When NbSb2 (C2/m) is measured, the volume is 22.35 Å³/atom (diffraction).
Q: What does GGA-PBEsol give for NbSb₂ (niobium diantimonide) (C2/m, monoclinic)?
A: The atomic volume is 22.2 Å^3/atom.

Task: estimate the rigid-ion Morse (force field) result for MgO₆Si₂Zn (Cm, monoclinic) (1 + 1 superlattice) (remark: doubtful: it relaxed to a cell whose proportions differ from the given one's by over 8%).
Answer: atomic volume 10.8 Å^3/atom

Q: What does MACE-MPA-0 (machine-learned potential) give for NiSiV₆ (P4̄m2, tetragonal) (2 + 2 superlattice)?
A: The atomic volume is 12.6 Å^3/atom.

Q: What does PET-OMAD-S+D3(BJ) (machine-learned potential) give for GaLiSSe (P2/m, monoclinic) (1 + 1 superlattice)?
A: The atomic volume is 16.8 Å^3/atom.